cubic Mo<sub>2</sub>Nb (Fd-3m, No. 227) was studied in r²SCAN+rVV10, where its formation energy from the elements equals 0.1 eV per atom.
Within r²SCAN+SOC, trigonal AuPdS<sub>4</sub>V<sub>2</sub> (P-3m1, No. 164) is found to have a formation energy from the elements of -0.8 eV per atom.
Within DFT-r2SCAN, monoclinic B<sub>2</sub>BaMgO<sub>6</sub>Sr (Cm, No. 8) is found to have a softest optical mode frequency at q = 0 (negative if unstable) of 81.61 cm⁻¹, an average ε<sub>∞</sub> of 3.132 and a long-wavelength index of refraction (isotropic average) of 1.770.
tetragonal FH<sub>2</sub>Na<sub>3</sub> (I4/mmm, No. 139) was studied in AFQMC, where its cohesive energy (E<sub>coh</sub>) equals 2.686 eV per atom.
TiRh2 (P63/mmc) was studied in DFT-PBEsol, where its electron-phonon resistivity at 300 K equals 27 uOhm cm.
Within DFT (LDA), trigonal F<sub>6</sub>GeKLi (P312, No. 149) (remark: doubtful: it includes the strain energy of another functional's geometry) is found to have a formation energy from the elements of -2.9 eV per atom.
orthorhombic GeHfLa (Fmmm, No. 69) was studied in HSE12s, where its calculated E<sub>g</sub> equals 0.0 eV.
Within DFT (LDA), In2GaAlO6 (P-6m2) (remark: doubtful: it includes the strain energy of another functional's geometry) is found to have a formation energy from the elements of -2.3 eV per atom.
Within HSE06+BSE, monoclinic Nb<sub>2</sub>O<sub>8</sub>SrTi (C2/m, No. 12) is found to have a lowest direct exciton binding energy of 0.957 eV, an E<sub>opt</sub> (first bright exciton) of 3.850 eV and a n(589 nm) with excitonic effects of 2.094.
Within HISS, hexagonal MoN (P6<sub>3</sub>/mmc, No. 194) (remark: without LO-TO splitting) is found to have a highest optical phonon frequency at Γ of 670 cm⁻¹.
CsPdBr3 (C2/m) (+3% biaxial strain in the (100) plane) was studied in DFT-r2SCAN, where its cell volume per atom equals 39 Å^3/atom.
Within DFT-r2SCAN, monoclinic Cu<sub>2</sub>S<sub>3</sub>Si (strained +5.4% in shear between [010] and [100]) is found to have a calculated minimum direct band gap of 1.583 eV. In the lab, unstrained Cu2S3Si (Cc) shows a band gap of 2.56 eV (powder).
tetragonal AgCdCuSe<sub>4</sub>Sn (I-4, No. 82) was studied in DFT-HSE06, where its m<sub>e</sub>* equals 0.09 m₀.
Within MACE-MPA-0 (machine-learned potential), Ba3Lu4O9 (R3) (+1.2% biaxial strain in the (10-10) plane) is found to have an E<sub>strain</sub> of 3.063 meV per atom and a mean in-plane stress (negative in compression) of 2.468 GPa.
GaAlWO₆ (P-31c) (lattice parameters set to InAlWO₆ values) was studied in DFT-r2SCAN (remark: without LO-TO splitting), where its highest optical phonon frequency at Γ equals 766 cm⁻¹.
Within SCAN, monoclinic GeSiTi (C2/m, No. 12) (remark: doubtful: it includes the strain energy of another functional's geometry) is found to have a formation energy from the elements of -0.3 eV per atom.
Within DFT (LDA), NiAs-type TiSe (P63/mmc) (+2% biaxial strain in the (11-20) plane, other dimensions held) is found to have a mean density of states in a window of roughly ±0.2 eV centred on E<sub>F</sub> of 0.684 states/eV per atom, an E<sub>strain</sub> of 12.99 meV per atom and a mean in-plane stress (negative in compression) of 6.195 GPa.
B33 HfPt (Cmcm, No. 63) was studied in DFT-PBEsol, where its cell volume per atom equals 18 Å^3/atom. In experiments on HfPt (Pm-3m), the volume is 16.85 Å³/atom (diffraction).
Within DFT-r2SCAN, rhombohedral ClLa<sub>2</sub>O (R-3m, No. 166) is found to have a phonon-limited in-plane resistivity ρ<sub>ab</sub> at room temperature of 47.14 uOhm cm, a phonon resistivity ρ<sub>ph</sub> parallel to c at room temperature of 58.62 uOhm cm, a λ<sub>ep</sub> of 0.826 and a 300 K electron mean free path of 2.795 nm.
KHTe (P21/m) was studied in vdW-DF3-opt2, where its calculated E<sub>g</sub> equals 2.3 eV.
tetragonal O<sub>5</sub>Sc<sub>2</sub>Sr<sub>3</sub>Te (P4/mmm, No. 123) was studied in DFT-r2SCAN, where its m<sub>e</sub>* equals 0.48 m₀.
Within HISS+SOC, triclinic Br<sub>2</sub>Cl<sub>4</sub>PdSe<sub>2</sub> (P-1, No. 2) (external pressure of 2 GPa) is found to have a calculated E<sub>g</sub> of 2.8 eV.
Within rSCAN, cubic Nb<sub>3</sub>Pd (Pm-3n, No. 223) is found to have a cell volume per atom of 17 Å^3/atom.
rhombohedral HfMgN<sub>2</sub> (R-3m, No. 166) (cell parameters taken from MgTiN<sub>2</sub>) was studied in MS1, where its calculated E<sub>g</sub> equals 1.0 eV.
Mo2N (R-3m) (at 8 GPa) was studied in DFT-PBEsol, where its softest optical mode frequency at q = 0 (negative if unstable) equals 147.7 cm⁻¹.
tetragonal C<sub>4</sub>GeSi<sub>3</sub>Ta<sub>2</sub> (I-4m2, No. 119) ((110)-plane biaxial strain: -4.5%, cell clamped out of plane) was studied in MS-PBEl, where its mean density of states in a window of roughly ±0.2 eV centred on E<sub>F</sub> equals 0.508 states/eV per atom, its E<sub>strain</sub> equals 71.63 meV per atom and its mean in-plane stress (negative in compression) equals -20.32 GPa.
orthorhombic GaO<sub>4</sub>Ta (Cmmm, No. 65) was studied in TASK, where its calculated E<sub>g</sub> equals 3.2 eV. Experiment gives GaO4Ta (P2/c) a band gap of 4.61 eV (powder, diffuse reflectance).
Within GW (G₀W₀@HSE06), SiC (P3m1) (-1.5% biaxial strain in the (11-20) plane) is found to have a calculated minimum direct band gap of 4.253 eV. In the lab, unstrained SiC (3C, F-43m) shows a smallest direct gap of 6.0 eV (298 K).
V2MoAl (Ama2) was studied in DFT-PBEsol (remark: doubtful), where its electron-phonon resistivity at 300 K equals 167 uOhm cm.
Within OFR2, V2Ru3Cu (P4/mmm) is found to have a cell volume per atom of 13 Å^3/atom.
Within MACE-MPA-0 (machine-learned potential), trigonal HgMg<sub>3</sub>Mn<sub>2</sub>Se<sub>6</sub> (P3m1, No. 156) (remark: not the ground state) is found to have a bulk modulus of 44 GPa.
Within TM, rhombohedral Bi<sub>2</sub>O<sub>6</sub>PbSn (R-3, No. 148) (remark: doubtful: it includes the strain energy of another functional's geometry) is found to have a formation energy from the elements of -1.4 eV per atom.